r²SCAN run on ZrHf2SiSe8 (P-42m, No. 111) (remark: doubtful) finished: harmonic mean of the directional hole effective masses = 0.764 m₀
LDA run on SnTi2ZrS8 (C2/m, No. 12), sheared by +1.5% between the [010] and [001] axes finished: density of states N(E) averaged over approximately EF ± 0.4 eV = 0.226 states/eV per atom, energy relative to the unstrained structure = 0.281 meV per atom, σ_shear = 0.294 GPa
HSE06 run on Sc2InSbO6 (R3) finished: theoretical VBM–CBM gap = 3.11 eV
HSE06 run on Hg2KF5 (Immm, No. 71) (remark: doubtful: it includes the strain energy of another functional's geometry) finished: ΔHf = -1.82 eV/atom
PBEsol run on In2Ag3Cu3 (R-3m, No. 166) finished: volume = 15.8 Å³ per atom
r²SCAN run on Rb3KI4 (Cmmm, No. 65) finished: theoretical VBM–CBM gap = 4.46 eV
DD-r²SCANH+SOC run on SiHI3 (P63, No. 173), P = 2 GPa finished: theoretical Eg^dir = 4.869 eV
PBEsol run on EuCsTe2 (P63/mmc, No. 194) finished: magnetic moment = 1.52 Bohr magnetons per atom
PBEsol run on Zn4CoMn (Immm, No. 71), in the MnRuZn4 lattice finished: magnetic moment = 0.72 Bohr magnetons per atom
RPA@r²SCAN run on MgV2O6 (P-31m) finished: ΔHf = -2.43 eV/atom; vs measured: MgV2O6 (C2/m): formation enthalpy -2200 kJ/mol, or -2.534 eV/atom (298 K, Kubaschewski's thermochemical tables)
PBEsol run on CuSiF6 (P-31c) finished: ΔHf = -2.48 eV/atom
SOGGA run on rock-salt YN, biaxially strained by +0.8% in the (110) plane finished: min. optical phonon freq. at Γ (imag. as negative) = 163.2 cm^-1
mTASK run on CdSiP2 chalcopyrite, uniaxial strain ∥ [110]: -2.4%, transverse dimensions constant finished: electron effective mass = 0.33 m₀
r²SCAN run on Zr3TaMn8 (R3m), no spin (remark: doubtful: it includes the strain energy of another functional's geometry) finished: total energy relative to the ferromagnetically initialized calculation = 172.8 meV per Mn atom
HSE06 run on InAgSe2 (P42/m, No. 84), -0.5% axial strain in the [100] direction finished: electron effective mass = 0.42 m₀
r²SCAN+rVV10 run on orthorhombic PbO, biaxially strained by +3.6% in the (100) plane finished: a = 5.802 Å, unit-cell edge length b = 5.701 Å, c = 4.891 Å, density = 9.164 g/cc, avg. NN distance rNN = 2.228 Å, smallest first-neighbour distance of oxygen = 2.228 Å; vs measured: PbO (Pbcm): a = 5.876 Å (diffraction, on the paper's own axes); unstrained PbO (massicot, Pbcm): density 9.4 g/cm³
HISS run on Cu2W3Ta (Cmmm, No. 65), -1.5% axial strain in the [010] direction finished: density of states N(E) averaged over approximately EF ± 0.2 eV = 0.514 states/eV per atom, energy relative to the unstrained structure = 2.609 meV per atom, uniaxial stress σ (positive in tension) = -4.212 GPa
PET-OMat-S (machine-learned potential) run on CoCsBr3 (Pm-3m, No. 221) (remark: not the ground state) finished: volume = 30.1 Å³ per atom
SevenNet-l3i5+D3(BJ) (machine-learned potential) run on Ga4Te2SeS (Pm, No. 6), +2% axial strain in the [010] direction finished: volume = 26.6 Å³ per atom
OFR2 run on TiCl2 (Fmm2, No. 42) (remark: doubtful) finished: harmonic mean of the directional hole effective masses = 0.889 m₀
SevenNet-0+D3(BJ) (machine-learned potential) run on dimorphite (As4S3) (Pnma, No. 62), biaxially strained by +0.5% in the (001) plane (remark: doubtful: it relaxed to a cell whose proportions differ from the given one's by over 8%) finished: energy relative to the unstrained structure = 0.061 meV per atom, average in-plane stress (tensile positive) = 0.075 GPa
SevenNet-0 (machine-learned potential) run on Rh3PtAl4 (Pmmm) (remark: doubtful: it relaxed to a cell whose proportions differ from the given one's by over 8%) finished: B0 = 198 GPa
HSE06 run on IrBaRb2O4 (I-4m2, No. 119), in the K2BaIrO4 lattice finished: largest atomic spin magnetic moment = 1.724 Bohr magnetons
HSE06 run on B2PAs (I-42d, No. 122) finished: a = 4.644 Å, c = 9.273 Å, density = 4.236 g/cc, avg. NN distance rNN = 1.986 Å, smallest first-neighbour distance of phosphorus = 1.961 Å, maximum distance from P to its first-shell neighbors = 1.961 Å